{"formula": "SnGeBi2Se5", "sg": "R3m, rhombohedral", "xc": "r²SCAN", "remark": "doubtful: the gap is so narrow that the bands may be crossed or inverted", "computed direct gap Eg,dir [eV]": 0.256}
{"formula": "NiSi2", "sg": "Fm-3m, cubic", "xc": "r²SCAN", "lowest zone-centre optic mode frequency (negative when imaginary) [cm^-1]": 318.1, "λ": 0.274, "mean free path of electrons at 300 K [nm]": 13.97}
{"formula": "Be2Zn2SeS3", "sg": "C2, monoclinic", "xc": "r²SCAN", "D_calc [g/cc]": 3.842, "nearest-neighbor distance averaged over all atoms [Å]": 2.187, "unit-cell parameter a [Å]": 11.48, "cell length b [Å]": 5.219, "unit-cell edge length c [Å]": 5.226, "lattice angle β of the conventional cell [degrees]": 116.6}
{"formula": "SrAgAsO4", "sg": "Cmcm, orthorhombic", "xc": "PBEsol", "remark": "without LO-TO splitting", "highest optical phonon frequency at Γ [cm^-1]": 801}
{"formula": "YGe3", "sg": "Cmcm, orthorhombic", "case": "+2% [010] uniaxial strain", "xc": "CHGNet 0.3.0 (machine-learned potential)", "V/N [Å³/atom]": 21.2}
{"formula": "ScTiAg4Al2", "sg": "P4/mmm, tetragonal", "xc": "PBEsol", "mean density of states in a window of roughly ±0.2 eV centred on EF [states/eV per atom]": 0.339}
{"formula": "Mg2RuGa3", "sg": "R-3m", "xc": "PBEsol", "bulk elastic modulus [GPa]": 103}
{"formula": "2H-WS2", "sg": "P63/mmc", "case": "at 6 GPa", "xc": "r²SCAN+D3(BJ)", "remark": "without LO-TO splitting", "highest optical phonon frequency at Γ [cm^-1]": 462, "experiment": "WS2 (P63/mmc): highest zone-centre phonon 438 cm⁻¹ (at 300 K, by infrared reflectance, on a pressed pellet)"}
{"formula": "BaSr2Mg2As4", "sg": "C2/m, monoclinic", "xc": "HSE06", "formation energy [eV atom⁻¹]": -1.10}
{"formula": "RbKS5", "sg": "Cm, monoclinic", "xc": "LDA", "V/N [Å³/atom]": 26.3}
{"formula": "TaNi2Si2", "sg": "I4/mmm, tetragonal", "xc": "HSE06", "bulk elastic modulus [GPa]": 221}
{"formula": "NaAgPtF6", "sg": "P312, trigonal", "xc": "HSE06", "V/N [Å³/atom]": 15.8}
{"formula": "NiTe", "sg": "R-3m", "case": "+1% uniaxial strain along [1-100]", "xc": "HSE12s+SOC", "mean density of states in a window of roughly ±0.2 eV centred on EF [states/eV per atom]": 0.532, "⟨vF⟩ [10⁵ m/s]": 6.402}
{"formula": "InAlP2", "sg": "P-4m2, tetragonal", "case": "ε_biax = +3% in the (100) plane, all other strains zero", "xc": "r²SCAN", "lowest zone-centre optic mode frequency (negative when imaginary) [cm^-1]": 66.33, "⟨ε∞⟩": 8.666, "long-wavelength index of refraction (isotropic average)": 2.944, "experiment": "InAlP2 (alloy, F-43m): refractive index 2.9251 (film, at 1735.21 nm, spectroscopic ellipsometry at 1.735 µm)"}
{"formula": "RbY2InS4", "sg": "P-6m2, hexagonal", "xc": "PBEsol", "remark": "without LO-TO splitting", "highest optical phonon frequency at Γ [cm^-1]": 305}
{"formula": "Sr2SnO4", "sg": "Pbam", "xc": "HISS", "V/N [Å³/atom]": 14.5}
{"formula": "Al3BN2P2", "sg": "P-4m2, tetragonal", "xc": "PET-OMat-S+D3(BJ) (machine-learned potential)", "Hill-averaged shear modulus GH [GPa]": 81.67, "Hill-averaged Young's modulus [GPa]": 206.1, "elastic stiffness constant C11 [GPa]": 251.5, "elastic stiffness constant C12 [GPa]": 64.11, "elastic stiffness constant C13 [GPa]": 112.9, "elastic stiffness constant C33 [GPa]": 215.3}
{"formula": "Ti2NbSi2", "sg": "P4/mbm, tetragonal", "case": "+1.5% [110] uniaxial strain", "xc": "PBEsol", "lowest zone-centre optic mode frequency (negative when imaginary) [cm^-1]": 119.0}
{"formula": "BaSeBr", "sg": "Immm", "xc": "optPBE-vdW", "remark": "without LO-TO splitting", "highest optical phonon frequency at Γ [cm^-1]": 254}
{"formula": "Zr3Ru2NiGa3", "sg": "P-62m", "xc": "HSE06", "V/N [Å³/atom]": 16.3}
{"formula": "BaLaCd2Sn2", "sg": "P-3m1, trigonal", "xc": "PBEsol", "V/N [Å³/atom]": 29.8}
{"formula": "Al3Ga2N4As", "sg": "R3m, rhombohedral", "xc": "SOGGA11", "V/N [Å³/atom]": 12.7}
{"formula": "CsSrBiBr6", "sg": "P312, trigonal", "case": "+1.6% equibiaxial strain in (11-20)", "xc": "r²SCAN", "remark": "without LO-TO splitting", "highest optical phonon frequency at Γ [cm^-1]": 159}
{"formula": "HfAg", "sg": "P4/nmm, tetragonal", "xc": "PBEsol", "elastic stiffness constant C13 [GPa]": 111.5, "elastic stiffness constant C33 [GPa]": 172.5, "elastic stiffness constant C44 [GPa]": 85.33, "ν (Hill average)": 0.308, "longitudinal acoustic velocity (polycrystalline average) [km/s]": 4.085, "transverse sound velocity vt of the polycrystalline aggregate [km/s]": 2.152}
{"formula": "ScCu2In3", "sg": "P6/mmm, hexagonal", "xc": "HSE06", "bulk elastic modulus [GPa]": 75}
{"formula": "H2As2ZrO6", "sg": "P-3", "xc": "SevenNet-0+D3(BJ) (machine-learned potential)", "V/N [Å³/atom]": 13.5}
{"formula": "SrCo3Ga2", "sg": "P6/mmm", "case": "on the lattice of SrIr3Ga2", "xc": "r²SCAN", "remark": "doubtful", "lowest zone-centre optic mode frequency (negative when imaginary) [cm^-1]": 83.99}
{"formula": "ZnPd2Cu", "sg": "Fm-3m", "case": "+1.6% biaxial strain in the (110) plane, other dimensions held", "xc": "HSE03", "mean density of states in a window of roughly ±0.2 eV centred on EF [states/eV per atom]": 0.132, "strain-induced change in total energy [meV per atom]": 7.062, "half-trace of the in-plane stress tensor (compression negative) [GPa]": 4.904}
{"formula": "NaAgGa2Te4", "sg": "I-4", "case": "-1.5% biaxial strain in the (001) plane", "xc": "PET-OMat-S (machine-learned potential)", "lowest zone-centre optic mode frequency (negative when imaginary) [cm^-1]": 24.73}
{"formula": "Pb2ZnSSe2", "sg": "P-3m1", "xc": "PET-OMat-S (machine-learned potential)", "formation energy [eV atom⁻¹]": -0.49}
{"formula": "Ta5Pt", "sg": "C2/m", "case": "+1.5% biaxial strain in the (100) plane", "xc": "r²SCAN", "unit-cell parameter a [Å]": 10.12, "cell length b [Å]": 3.423, "unit-cell edge length c [Å]": 6.497, "D_calc [g/cc]": 17.21, "nearest-neighbor distance averaged over all atoms [Å]": 2.831, "shortest Ta nearest-neighbour distance [Å]": 2.824}
{"formula": "MnP-type PtSi", "case": "+2% [001] uniaxial strain, lateral dimensions fixed", "xc": "MACE-MPA-0 (machine-learned potential)", "remark": "without LO-TO splitting", "highest optical phonon frequency at Γ [cm^-1]": 358}